Simulation summary

InGaP2 (space group P3m1), +0.8% biaxial strain in the (0001) plane by GFN1-xTB (tight binding) (remark: without LO-TO splitting) -> highest-frequency Γ mode without LO–TO splitting 336 cm⁻¹; vs measured: unstrained InGaP2 (alloy, F-43m): highest zone-centre phonon 372 cm⁻¹ (infrared transmission)
HfO2 (space group P4_2/mnm), on the lattice of VO2 by DFT (PBE) (remark: without LO-TO splitting) -> highest-frequency Γ mode without LO–TO splitting 1089 cm⁻¹; vs measured: unstrained HfO2 (P21/c): highest zone-centre phonon 773 cm⁻¹ (Raman scattering)
4H-PbI2 (space group P6_3mc) by DFT-LDA (remark: without LO-TO splitting) -> highest-frequency Γ mode without LO–TO splitting 132 cm⁻¹; vs measured: PbI2 (P-3m1): highest zone-centre phonon 93.97 cm⁻¹ (film, Raman spectroscopy)
vacancy-ordered double perovskite Cs2SnI6 by DFT-LDA (remark: without LO-TO splitting) -> highest-frequency Γ mode without LO–TO splitting 165 cm⁻¹
cuprite-type Ag2O, +1.6% uniaxial strain along [110] by DFT (PBE) (remark: without LO-TO splitting) -> highest-frequency Γ mode without LO–TO splitting 518 cm⁻¹; vs measured: unstrained Ag2O (Pn-3m): highest zone-centre phonon 540 cm⁻¹ (powder, 300 K, far-infrared absorption)
SrPbTi2O6 (space group P4/mmm) by PET-MAD-S 1.6 (machine-learned potential) (remark: without LO-TO splitting) -> highest-frequency Γ mode without LO–TO splitting 706 cm⁻¹
high-temperature tetragonal NbPO5, -1% biaxial strain in the (001) plane by DFT (PBE) (remark: without LO-TO splitting) -> highest-frequency Γ mode without LO–TO splitting 1150 cm⁻¹
SnGe3S2Se2 (space group Imm2) by DFT (PBE) (remark: without LO-TO splitting) -> highest-frequency Γ mode without LO–TO splitting 243 cm⁻¹